Computed values

Cu2Zn3O4 (#164) by r2SCAN → magnetic moment 0.00 μB per atom
ZnBeSe2 (#115) by r²SCAN+rVV10 → calculated density 4.91 g cm⁻³, signed distance to the hull of all other phases (positive above) 26 meV/atom, energy of cohesion 3.60 eV/atom
CaMg3Cd2Bi4 (#10) by r²SCAN+rVV10 → average volume per atom 28.9 Å³/atom
MgNpRuO6 (Pmmm) by r2SCAN → magnetic moment 0.00 μB per atom
NbB (niobium monoboride) (#141), (001) surface by r2SCAN → surface energy σ 3.50 J/m^2
Zr3Pt4Sb4 (I-42m) by r2SCAN → magnetic moment 0.00 μB per atom
RuOs2O6 (#60) by PBEsol+DMFT at 600 K → relative DMFT spectral weight of the magnetic ions at the poorer gap edge (taken as 0 for no gap or a gap set by a wide band) 0.00 %
Heusler Co2TiSn (Fm-3m) by r2SCAN → magnetic moment 0.50 μB per atom [observed: saturation moment per atom 0.4875 μB (L2_1 full Heusler)]